DFT results

According to r²SCAN, a substitutional Li impurity at the Ag site (Li_Ag) in silver cadmium tin sulfide (Ag2CdSnS4) in Pmn21, no. 31 (1 in 8) has a calculated widest DOS gap near the Fermi level EF of 0.885 eV and a calculated energy separation between the highest filled and lowest empty states of 0.885 eV.

At the HSE level, barium calcium phosphide (BaCa2P2) in P-3m1, no. 164 shows a calculated smallest valence-to-conduction band gap at the same k-point of 2.261 eV.

According to HSE, the (100) surface plane of barium strontium germanide (Ba2SrGe6) in Immm, no. 71 (7.0 Å film) (remark: doubtful: this k-mesh is coarse for a metal) has a work function Φ of 3.2 eV.

According to r²SCAN, Mg3Ru3Ga2B in P-62m has an average DOS within approximately ±0.4 eV of the Fermi level of 0.509 states/eV per atom.

According to rVV10, a 2D form of SiBiTe3 in R-3, no. 148 (1 layer) has an E_f of -0.1 eV/atom.

According to PBEsol+DMFT, H4FeO2Br2 in C2/m, no. 12 has a maximum PM-phase persistent d-shell moment of 3.869 Bohr magnetons and a largest unscreened (instantaneous) d-shell local moment of 3.887 Bohr magnetons.

At the vdW-DF2 level, ordered AuAl0.5Ga0.5S2 in I222, no. 23 shows a hole conductivity effective mass (directional harmonic mean) of 0.384 mₑ, an arithmetic mean of the Voigt and Reuss shear moduli of 12.94 GPa, an E_Hill of 32.94 GPa, a highest phonon frequency at q = 0 for the cell used in the calculation of 419.6 cm^-1 and a νH of 0.273.

According to HSE, Cs substituting for K in KAs2 in C2/m (1 in 12) (remark: doubtful: it includes the strain energy of another functional's geometry) has a substitution energy of 0.1 eV.

According to r²SCAN, the (11-20) surface plane of ordered Sn0.2Ge0.8S0.2Se0.8 in R3m, no. 160 (3.9 Å film) has an ionization energy of 5.0 eV.

At the HSE level, the (11-20) surface of Ag3Cu in R-3m (12.7 Å film) (remark: doubtful: it includes the strain energy of another functional's geometry) shows a γ_surf of 0.9 J m⁻².

According to HSE, Cu2SnSSe2 in Cm has a calculated widest DOS gap near the Fermi level EF of 0.396 eV and a calculated energy separation between the highest filled and lowest empty states of 0.396 eV.

At the rev-vdW-DF2 level, a neutral Ni vacancy (site 2 of 2) in NbNi2 in P63/mmc (36-atom cell) shows an average DOS within approximately ±0.4 eV of the Fermi level of 1.385 states/eV per atom.

At the GGA-PBEsol level, the (100) surface plane of intermetallic LaBi3 in I4/mmm, no. 139 (4.7 Å film) shows a γ_surf of 0.6 J m⁻².

At the SevenNet-0 (machine-learned potential) level, the (11-20) surface plane of PbGeTeO6 in P312, no. 149 (5.1 Å film) shows a γ_surf of 0.6 J m⁻².

According to r²SCAN, the (11-20) surface plane of ordered Rb0.5K2.5P in P3m1, no. 156 (14.1 Å film) has a γ_surf of 0.3 J m⁻².

According to DD-r2SCANH, ordered W0.75Mo0.25Se1.75Te0.25 in Pm, no. 6 has a calculated widest DOS gap near the Fermi level EF of 1.335 eV and a calculated energy separation between the highest filled and lowest empty states of 1.335 eV.

According to LDA, a substitutional As impurity at the Sn site (As_Sn) in L12 Pd3Sn (1 in 8) (remark: doubtful: it includes the strain energy of another functional's geometry) has a substitution energy of 1.3 eV.

According to RS-DDH, potassium silver zirconium telluride (K2Ag2ZrTe4) in C222, no. 21 has a calculated bandgap energy of 2.2 eV.

According to r²SCAN, a neutral vacant Mg site (Va_Mg) in magnesium chromium cobalt sulfide (Mg2CrCo3S8) in R-3m, no. 166 (28-atom cell, from the pure elements) (remark: not the ground state) has a formation enthalpy of 4.3 eV.

According to r²SCAN, LaNbO4 in I41/a has a calculated bandgap energy of 4.6 eV. Experimentally, LaNbO4 (monoclinic fergusonite, C2/c) has a band gap of 4.35 eV (powder, UV-vis diffuse reflectance).

At the HSE level, the (11-20) surface plane of potassium lithium manganese chloride (KLiMnCl6) in P312, no. 149 (6.2 Å film) shows a γ_surf of 0.1 J m⁻².

At the r²SCAN level, a substitutional Pt impurity at the Ir site (Pt_Ir) in intermetallic TaIrNiZn in I-4m2, no. 119 (1 in 8) shows an average DOS within approximately ±0.4 eV of the Fermi level of 0.569 states/eV per atom.

According to HSE, the (010) surface plane of strontium copper manganese selenide (SrCuMnSe3) in P21/m, no. 11 (5.9 Å film) has a work function Φ of 4.3 eV.

At the GGA-PBEsol level, a substitutional Mn impurity at the Cu site (Mn_Cu) in intermetallic Au2CuSn3 in P21/m, no. 11 (1 in 4) shows a cell parameter a of 4.212 Å, a cell parameter along the b axis of 5.433 Å, a unit-cell parameter c of 11.31 Å, an average nearest-neighbor distance at the 8-coordinate dopant site of 2.700 Å and a volumetric strain based on volume per atom of -0.201 %.

At the r2SCAN+rVV10 level, the (11-20) surface of CoCu2Al3 in P3m1 (6.8 Å film) shows a work function Φ of 4.3 eV.

At the r²SCAN level, the (010) surface plane of ordered ZnS0.25Se0.75 in Cm, no. 8 (5.9 Å film) shows a γ_surf of 0.5 J m⁻².

According to r²SCAN, a neutral vacant Pd site (Va_Pd) in intermetallic Ca3Pd2 in P4/mbm, no. 127 (30-atom cell, Ca-rich) has a formation enthalpy of 0.0 eV.

At the LDA level, a 2D form of platinum vanadium sulfide (PtV2S6) in C2/m, no. 12 (2 layers) shows an average DOS within approximately ±0.2 eV of the Fermi level of 0.208 states/eV per atom.

According to HSE, neutral Pt on the Al site (Pt_Al) in intermetallic Pt6PdAl in P4/mmm, no. 123 (32-atom cell, from the pure elements) (remark: doubtful: it includes the strain energy of another functional's geometry) has a formation enthalpy of 3.2 eV.

According to GGA-PBEsol, the (001) surface plane of Sr3Si2As4 in C2/c, no. 15 (9.3 Å film) has a conduction band minimum below the vacuum level of 3.3 eV.

According to MACE-MPA-0+D3(BJ) (machine-learned potential), a 2D form of zirconium tin sulfide (ZrSnS4) in P21/m, no. 11 (1 layer) has an E_f of -1.0 eV/atom.

At the r²SCAN level, Co substituting for Ge in stannite Cu2HgGeS4 in I-42m (1 in 5) shows a cell parameter a of 5.491 Å, a unit-cell parameter c of 10.49 Å, an average nearest-neighbor distance at the 4-coordinate dopant site of 2.219 Å and a volumetric strain based on volume per atom of -0.657 %.